Computed values

CaMg2 in P63/mmc | r2SCAN0 | energy of formation: -0.12 eV/atom; vs experiment: formation enthalpy = -40.2 kJ/mol (Laves phase, 298 K, Sn solution calorimetry)
YAlO3 in Pnma | r2SCANh | energy of formation: -3.67 eV/atom; vs experiment: formation enthalpy = -1813.4 kJ/mol (perovskite, 298 K)
MgIn2S4 in Imma | revPBE+D3 | energy of formation: -0.92 eV/atom
TlPbI3 in Cmcm, no. 63 | r2SCAN+rVV10, corrected for spin-orbit coupling | energy of formation: -0.65 eV/atom
LiBH4 in Pnma | PBE | energy of formation: -0.34 eV/atom; vs experiment: formation enthalpy = -186.6 kJ/mol (298 K)
stephanite (Ag5SbS4) | PBEsol | energy of formation: -0.10 eV/atom
monoclinic NiWO4 | vdW-DF3-opt2 | energy of formation: -1.85 eV/atom; vs experiment: formation enthalpy = -1127 kJ/mol
wolframite-type ZnWO4 | revPBE | energy of formation: -1.78 eV/atom; vs experiment: formation enthalpy = -293 kcal/mol (298 K)
zinc-blende CdS in F-43m | vdW-DF3-opt2 | energy of formation: -0.65 eV/atom; vs experiment: formation enthalpy = -0.765 eV per atom (give or take 0.022, at 298 K, by oxide melt solution calorimetry)
Pb7O4(BO3)Br3 in C2/c, no. 15 | vdW-DF3-opt2 | energy of formation: -1.40 eV/atom
α-quartz-type GaAsO4 in P3121, no. 152 | r2SCAN+D4 | energy of formation: -1.68 eV/atom; vs experiment: formation enthalpy = -1.739 eV/atom (298 K)
antifluorite Li2Te | r2SCAN0 | energy of formation: -1.28 eV/atom; vs experiment: formation enthalpy = -85 kcal/mol, or -1.23 eV/atom (298 K)
millerite (NiS) in R3m | optB88-vdW | energy of formation: -0.43 eV/atom; vs experiment: formation enthalpy = -82 kJ/mol (millerite, 298.15 K)
CsLu7Se11 in Cmce, no. 64 | MS2 | energy of formation: -1.88 eV/atom
B2 TiNi in Pm-3m, no. 221 | r2SCAN+D4 | energy of formation: -0.32 eV/atom; vs experiment: formation enthalpy = -15.9 kcal/mol (CsCl type, 298 K)
cubic Laves phase LuIr2 | r2SCAN+rVV10 | energy of formation: -0.86 eV/atom